Computed values

MS2 run on D019 MoIr3 finished: electronic density of states near the Fermi level (within about 0.4 eV) = 0.628 states/eV per atom
DFT-PBEsol run on HfPdNiGa (#216) finished: electronic density of states near the Fermi level (within about 0.4 eV) = 0.594 states/eV per atom
GFN1-xTB (tight binding) run on TiSe2 (R-3m) finished: electronic density of states near the Fermi level (within about 0.4 eV) = 1.819 states/eV per atom
BEEF-vdW run on NbAl (#123) finished: electronic density of states near the Fermi level (within about 0.4 eV) = 0.563 states/eV per atom, elastic stiffness constant C11 = 302.9 GPa, elastic stiffness constant C12 = 38.00 GPa, elastic stiffness constant C13 = 106.3 GPa, elastic stiffness constant C33 = 207.8 GPa, elastic stiffness constant C44 = 107.1 GPa
DFT-PBEsol run on MgIrRuCoC (#47), SL with (m, n) = (1, 1) finished: electronic density of states near the Fermi level (within about 0.4 eV) = 0.817 states/eV per atom, G_Hill = 140.9 GPa, polycrystalline Young's modulus (Hill) = 354.3 GPa, maximum zone-centre phonon frequency ω_max of the modelled cell = 612.0 cm^-1, ν (Hill average) = 0.258, isotropic aggregate VP = 6.371 km s⁻¹
AM05+SOC run on CeCuSi (#194) finished: electronic density of states near the Fermi level (within about 0.4 eV) = 2.763 states/eV per atom, max. atomic spin moment ms = 0.552 μB, largest magnitude of the atomic orbital moment μL = 0.335 μB; vs measured: ordered moment 1.25 μB (polycrystal, for Ce, 2.5 K, neutron powder diffraction)
AM05 run on MgCo2Zn3SnSi (#156), SL with (m, n) = (2, 2) finished: electronic density of states near the Fermi level (within about 0.4 eV) = 0.394 states/eV per atom
DFT-r2SCAN run on Sr2Au3Al4As (#115) finished: electronic density of states near the Fermi level (within about 0.4 eV) = 0.409 states/eV per atom
v2-sregTM run on Pt2In3 (P-3m1) finished: electronic density of states near the Fermi level (within about 0.4 eV) = 0.251 states/eV per atom
DFT-HSE06 run on Ta2Mo3W3 (#59), SL with (m, n) = (2, 2) finished: electronic density of states near the Fermi level (within about 0.4 eV) = 0.348 states/eV per atom
DFT-HSE06 run on Ba2Mg4CoPt (#38), SL with (m, n) = (1, 1) finished: electronic density of states near the Fermi level (within about 0.4 eV) = 0.474 states/eV per atom, spin polarization ratio near the Fermi energy = 0.80 %, max. atomic spin moment ms = 1.925 μB
DFT-r2SCAN run on Ba2Cu2BiAs (#164), SL with (m, n) = (2, 2) finished: electronic density of states near the Fermi level (within about 0.4 eV) = 0.225 states/eV per atom
DFT (LDA) run on HfVNi2Ge2 (Pmm2), 1 + 1 superlattice finished: electronic density of states near the Fermi level (within about 0.4 eV) = 0.715 states/eV per atom, max. atomic spin moment ms = 0.000 μB
TM run on BaPbTi2S6 (#123), SL with (m, n) = (1, 1) finished: electronic density of states near the Fermi level (within about 0.4 eV) = 0.255 states/eV per atom
BEEF-vdW run on LaYMnRh2 (#47), SL with (m, n) = (1, 1) finished: electronic density of states near the Fermi level (within about 0.4 eV) = 0.821 states/eV per atom, spin polarization ratio near the Fermi energy = -26.87 %, max. atomic spin moment ms = 3.693 μB
WC run on TiCuAu (#191), SL with (m, n) = (1, 1) finished: electronic density of states near the Fermi level (within about 0.4 eV) = 0.741 states/eV per atom